Simulation summary

| compound | space group | system | method | result | experiment |
|---|---|---|---|---|---|
| Ba₂Si₆P₆S₅ | #5 | - | r2SCAN+rVV10 | ρ_calc 3.18 g/cm³; decomposition energy (negative if stable) 104 meV atom⁻¹; cohesive energy (E_coh) 4.44 eV per atom | - |
| HfMnSi | #62 | - | r2SCAN meta-GGA | bulk modulus 138 GPa | - |
| Fe₂PdBr₈ | #12 | - | r2SCAN+U+rVV10 | ρ_calc 4.22 g/cm³; decomposition energy (negative if stable) 67 meV atom⁻¹ | - |
| cubic CsI | - | - | DFT (PBE) | ρ_calc 4.24 g/cm³ | density = 4.53 g/cm³ |
| TaSiAs | P4/nmm | - | DFT (PBE) | mean atomic volume 16.3 Å³/atom | volume = 16.03 Å³/atom (diffraction) |
| K₂MgSiS₄ | #4 | - | r2SCAN+rVV10 | ρ_calc 2.15 g/cm³; decomposition energy (negative if stable) 40 meV atom⁻¹; cohesive energy (E_coh) 3.96 eV per atom | - |
| sulvanite Cu₃TaS₄ | - | - | DFT (PBE) | formation energy from the elements -0.63 eV per atom | - |
| MnFe₂B₃ | #5 | - | r2SCAN meta-GGA | largest site-resolved magnetic moment 2.37 μB; saturation magnetic polarisation Js 1.49 T; unsigned degree of spin polarisation at EF 30 %; ferromagnetic stabilization energy relative to the lowest competing magnetic order 38 meV per magnetic atom | - |
| CaSi2CN2 | Cc | - | r2SCAN meta-GGA | theoretical band gap 2.82 eV | - |
| SrIr₂In₂ | #139 | - | r2SCAN meta-GGA | formation energy from the elements -0.43 eV per atom | - |
| HoB₂C | #55 | - | DFT (PBE) | bulk modulus 183 GPa | - |
| B20 RhSi | P213 | - | DFT (PBE) | ρ_calc 8.28 g/cm³; cohesive energy (E_coh) 5.93 eV per atom; density of states at the Fermi energy 0.13 per eV per atom | density = 8.513 g/cm³ (cubic) |
| Pb₂GaCl₇ | #36 | - | HSE06 hybrid DFT | theoretical band gap 4.86 eV | - |
| Fe₂VO₄ | #160 | transition: Curie | PBE force theorem, Monte Carlo | Curie temperature TC from force-theorem exchange parameters 880 K | Fe2VO4 (spinel, Fd-3m): Curie temperature = 440 K |
| TiP₂S₆ | #146 | - | r2SCAN+rVV10 | mean atomic volume 22.1 Å³/atom | TiP2S6 (Fdd2): volume = 24.13 Å³/atom (diffraction) |
| Cs₂NaFe₂S₄ | #5 | - | r2SCAN meta-GGA | formation energy from the elements -1.12 eV per atom | - |